According to DFT-PBEsol, rhombohedral magnesium sulfide (R3m) has a computed smallest direct gap of 3.312 eV.
At the DFT-HSE06 level, monoclinic Sr2AuAsO6 (C2/m) (-1.5% (010) biaxial strain) shows a computed smallest direct gap of 3.279 eV, a harmonic average of the effective mass of holes over crystal directions of 2.767 m0, a strain energy per atom of 4.564 meV per atom and a mean biaxial stress (tension positive) of -3.495 GPa.
According to r2SCAN0, andalusite (Al2SiO5) (P = 16 GPa) has a computed smallest direct gap of 8.288 eV and a median optical excitation energy of 17.22 eV. When Al2SiO5 (andalusite, Pnnm) at ambient pressure is measured, the band gap is 9.2 eV (300 K, normal-incidence specular reflectance).
At the GW (G₀W₀@r2SCAN) level, tetragonal CaAg2SnTe4 (I-42m) shows a computed smallest direct gap of 1.517 eV.
At the MS2 level, In2O3 (C2/m) (at 10 GPa) shows a computed smallest direct gap of 1.199 eV. Measurements on In2O3 (Ia-3) at ambient pressure find a band gap of 2.7 eV.
At the DFT-HSE06 level, tetragonal Cs2TiCl2Br4 (I4/mmm) shows a computed smallest direct gap of 2.708 eV.
At the DFT-HSE06 level, monoclinic hafnium oxide (P2_1/c) (under +3% shear between [010] and [001]) shows a computed smallest direct gap of 5.783 eV, a harmonic average of the effective mass of holes over crystal directions of 2.455 m0, a strain energy per atom of 3.390 meV per atom and a shear component of the stress tensor of 3.170 GPa. As measured, unstrained HfO2 (monoclinic, P21/c) has a smallest direct gap of 5.61 eV (powder, 300 K, diffuse reflectance).
At the TASK level, triclinic C2H6N10O2 (P-1) (+2% (001) biaxial strain) shows a computed smallest direct gap of 4.126 eV.
According to CAM-B3LYP, monoclinic Cd5Hg3S7Te (Cm) has a computed smallest direct gap of 3.694 eV.
At the DFT-HSE06 level, tetragonal Zr3GeO8 (I-42m) (P = 4.5 GPa) shows a computed smallest direct gap of 6.049 eV and a harmonic average of the effective mass of holes over crystal directions of 1.866 m0.
According to DFT-r2SCAN, rhombohedral Hf3ZrO8 (R-3m) (P = 10 GPa) has a computed smallest direct gap of 4.318 eV.
At the DFT-r2SCAN level, rhombohedral ScIn2Al2Sb5 (R3m) shows a computed smallest direct gap of 0.727 eV.